| formula | space group | system | functional | result | lab value |
|---|---|---|---|---|---|
| Ga2AlAsSb2 | Imm2 | -3% biaxial strain in the (001) plane | DFT-r2SCAN | largest Ga–ligand distance in the first coordination shell 2.604 Å; out-of-plane strain ε⊥ for the (001) orientation 2.669 % | - |
| 2H-MoTe2 | P63/mmc | +1.5% uniaxial strain along [11-20] | r2SCAN+rVV10 | atomic volume 26.0 Å3/atom | unstrained MoTe2 (P63/mmc): volume 24.96 Å³/atom (diffraction) |
| Tl3SbS3 | R3m | +4.5% shear strain between [0001] and [1-100] | DFT-PBEsol | calculated smallest valence-to-conduction band gap at the same k-point 1.077 eV | - |
| SnSiSb2 | R3m | - | DFT (LDA) | DOS within ~0.2 eV of EF 0.200 states/eV per atom; mean carrier speed at the Fermi energy 4.543 10⁵ m/s; stiffness matrix element C11 58.71 GPa; stiffness matrix element C12 13.27 GPa; stiffness matrix element C13 3.72 GPa; stiffness matrix element C33 21.29 GPa | - |